Calculated properties

MgY₂Te₄ (P-6m2, no. 187), +1% biaxial strain in the (0001) plane
functional: revPBE
hole effective mass (harmonic mean over directions): 0.792 m_0
energy difference ΔE with respect to the unstrained lattice: 1.300 meV per atom
average in-plane stress (tensile positive): 0.510 GPa

V₅B₂Si T2 phase, +2% uniaxial strain along [110]
functional: GGA-PBEsol
volume per atom: 11.1 Å³ per atom
measured: unstrained V5B2Si (I4/mcm): volume 11.38 Å³/atom (diffraction)

Ru₂Co₃Au₃ (P4mm, no. 99)
functional: MACE-MPA-0 (machine-learned potential)
enthalpy of formation: 0.31 eV per atom

monoclinic GeP
functional: HSE
calculated E_gap: 0.97 eV
measured: band gap 0.9 eV

RuNiSi₄ (P4/mmm, no. 123), +1.5% biaxial strain in the (110) plane
functional: SevenNet-l3i5 (machine-learned potential)
remark: doubtful: it relaxed to a cell whose proportions differ from the given one's by over 8%
volume per atom: 14.3 Å³ per atom

Si₂N₂O (Cmc2₁, no. 36)
functional: GW (G₀W₀@PBE)
calculated E_gap: 7.09 eV

rutile TiO2 (P42/mnm), +1.5% uniaxial strain along [001], other dimensions held
functional: GGA-PBEsol
average nearest-neighbor distance ⟨d_NN⟩: 1.956 Å
smallest first-neighbour distance of oxygen: 1.956 Å
longest O–X distance (X = first-shell neighbor): 1.981 Å

Ba₈Pb₂AsP (Amm2, no. 38)
functional: MACE-MPA-0 (machine-learned potential)
wavenumber of the lowest-lying optical phonon at the Brillouin zone centre (negative if imaginary): -35.16 cm-1

Ca2Mg4SbBi3 (Cm)
functional: PET-MAD-S 1.6+D3(BJ) (machine-learned potential)
Voigt–Reuss–Hill shear modulus: 24.92 GPa
polycrystalline Young's modulus (Hill): 61.09 GPa

MgZnPI, 2D slab, +2% uniaxial strain in its plane, at right angles to a shortest lattice vector
functional: PW91
remark: doubtful
VBM depth below vacuum: 3.13 eV

GeVCSn (Pmm2)
functional: GGA-PBEsol
DOS within ~0.2 eV of E_F: 0.634 states/eV per atom
Fermi-surface average of v_F: 3.692 10⁵ m/s

hexagonal close-packed Mo
functional: PET-MAD-S 1.6 (machine-learned potential)
volume per atom: 16.0 Å³ per atom
measured: Mo (Im-3m): volume 15.58 Å³/atom (diffraction)

Na₂Mn₂AsSb (P4mm, no. 99), -1.2% uniaxial strain along [110]
functional: GGA-PBEsol
highest spin moment of any atom: 3.426 Bohr magnetons
energy difference ΔE with respect to the unstrained lattice: 0.649 meV per atom
longitudinal stress in uniaxial tension (+) or compression (−): -0.800 GPa

ScGa₂AlO₆ (Cm, no. 8)
functional: GGA-PBEsol
wavenumber of the lowest-lying optical phonon at the Brillouin zone centre (negative if imaginary): 106.0 cm-1

RhCo (R-3m, no. 166), +1.6% uniaxial strain along [0001], other dimensions held
functional: GGA-PBEsol
average nearest-neighbor distance ⟨d_NN⟩: 2.594 Å
smallest first-neighbour distance of cobalt: 2.594 Å
longest Co–X distance (X = first-shell neighbor): 2.604 Å

Cd₅ZnS₆ (P3m1, no. 156), +1% biaxial strain in the (0001) plane
functional: Stillinger-Weber (force field)
volume per atom: 24.2 Å³ per atom

MgZnO2 (P3m1), +0.5% biaxial strain in the (0001) plane
functional: r²SCAN
calculated minimum direct energy gap: 2.237 eV
measured: MgZnO2 (alloy, P63mc): band gap 4.5 eV (film)

ZrWN₂ (R-3m, no. 166)
functional: GGA-PBEsol
volume per atom: 10.8 Å³ per atom

tetragonal GeO₂, +0.8% uniaxial strain along [100]
functional: GGA-PBE
length of lattice vector c: 2.902 Å
crystal density: 5.913 g/cm³
average nearest-neighbor distance ⟨d_NN⟩: 1.900 Å
smallest first-neighbour distance of germanium: 1.900 Å
longest Ge–X distance (X = first-shell neighbor): 1.956 Å
strain averaged over the two transverse directions: -0.231 %
measured: unstrained GeO2 (P42/mnm): a = 4.395, c = 2.86 Å (X-ray diffraction); unstrained GeO2 (α, tetragonal, P42/mnm): density 6.239 g/cm³ (293 K)

SrZrO3 (Imma), -1.6% biaxial strain in the (001) plane
functional: GGA-PBE
longest Zr–X distance (X = first-shell neighbor): 2.098 Å
strain perpendicular to the (001) plane: 1.027 %

Ba₃Ni₄Ga₄ (I-43m, no. 217)
functional: GGA-PBE
total magnetic moment per atom: 0.00 Bohr magnetons per atom

Ba₂ZrSnO₆ (P4/mmm, no. 123), at 6 GPa
functional: GGA-PBE
remark: without LO-TO splitting
highest-frequency Γ mode without LO–TO splitting: 757 cm-1

NaAg₄Sb₂ (R-3m, no. 166), +3% uniaxial strain along [1-100], other dimensions held
functional: rev-vdW-DF2
DOS within ~0.2 eV of E_F: 0.321 states/eV per atom
energy difference ΔE with respect to the unstrained lattice: 5.574 meV per atom
longitudinal stress in uniaxial tension (+) or compression (−): 2.452 GPa

AlW₃Mo₄ (P2, no. 3)
functional: rVV10
calculated E_gap: 0.00 eV